Within rev-vdW-DF2, Z-phase TaCrN (P4/nmm) (+0.5% biaxial strain in the (100) plane) is found to have a D(E) averaged from about 0.2 eV below to about 0.2 eV above E_F of 0.357 states/eV per atom, an E(ε) − E(0) of 0.847 meV/atom and a mean in-plane normal stress in the tension-positive convention of 2.675 GPa.
Within GGA-PBEsol, Sc3Zn2Ga (P4/mmm, No. 123) is found to have a lowest ω_opt(Γ) (< 0 if imaginary) of 110.2 cm⁻¹, a phonon-induced electrical resistivity parallel to the basal plane at room temperature of 35.06 uOhm cm, a c-axis ρ_e-ph at room temperature of 39.78 uOhm cm, an electron-phonon coupling parameter of 0.294 and an electron mean free path at room temperature of 4.402 nm.
SrCdNBr (R-3m) was studied in DFT-LDA, where its lowest ω_opt(Γ) (< 0 if imaginary) equals 25.95 cm⁻¹.
Within GGA-PBEsol, LaPt2Ag2 (Fmmm, No. 69) is found to have an atomic volume of 20.2 Å^3/atom.
Within PET-OMat-S (machine-learned potential), BaMoF6 (R-3, No. 148) (remark: doubtful) is found to have a G_VRH of 13.59 GPa, an isotropic Young's modulus in the Voigt–Reuss–Hill (VRH) scheme of 36.69 GPa, an elastic stiffness c11 of 60.20 GPa, an elastic stiffness c12 of 23.89 GPa, an elastic stiffness c13 of 38.26 GPa and an elastic stiffness c33 of 46.30 GPa.
Within PET-OMAD-S (machine-learned potential), CdO (Fm-3m) (-2.25% biaxial strain in the (110) plane) is found to have an E(ε) − E(0) of 8.195 meV/atom and a mean in-plane normal stress in the tension-positive convention of -4.524 GPa.
monoclinic Ba2BiSbO6 (uniaxial strain ∥ [100]: +1%) was studied in rVV10, where its atomic volume equals 16.4 Å^3/atom. When unstrained Ba2BiSbO6 (C2/m) is measured, the volume is 15.54 Å³/atom (diffraction).
Within r2SCAN meta-GGA, Ba3SrO8 (Imm2) is found to have a mean electronic dielectric constant ε_∞ of 2.857 and a long-wavelength refractive index n_∞ averaged over polarisation directions of 1.690.
SiO2 (C2) was studied in r2SCAN meta-GGA, where its smallest first-neighbour distance of oxygen equals 1.602 Å and its longest O–X distance (X = first-shell neighbor) equals 1.635 Å.
Within GGA-PBEsol, Y2BiSbSe6 (Pm, No. 6) (constrained to the Y2BiSbS6 lattice) (remark: doubtful) is found to have a static k value of 32.0.
Within r2SCAN meta-GGA, ZnTiN2 (zinc titanium nitride) (I-42d, No. 122) is found to have a calculated minimum direct energy gap of 2.843 eV.
Cu3Sn4 (C2/m, No. 12) was studied in r2SCAN meta-GGA, where its enthalpy of formation equals 0.05 eV atom⁻¹.
CdSb-type zinc monoarsenide (uniaxial strain ∥ [010]: -2.4%) was studied in GGA-PBEsol, where its E(ε) − E(0) equals 3.985 meV/atom and its uniaxial stress σ (positive in tension) equals -2.786 GPa.
TiNiCuAl (F-43m, No. 216) ((001) biaxial strain, ε = +1%) was studied in EAM (force field) (remark: without LO-TO splitting), where its top zone-centre optical mode equals 261 cm⁻¹.
Within SOGGA11, In3P2 (P-3m1) (remark: doubtful: the cell is unstable against strain in DFT) is found to have an elastic stiffness c11 of 61.71 GPa, an elastic stiffness c12 of 88.55 GPa, an elastic stiffness c13 of 47.86 GPa, an elastic stiffness c33 of 42.99 GPa and an elastic stiffness c44 of 33.48 GPa.
InBi (P4/nmm) (+2.4% biaxial strain in the (001) plane, other dimensions held) was studied in rev-vdW-DF2, where its lowest ω_opt(Γ) (< 0 if imaginary) equals 36.75 cm⁻¹.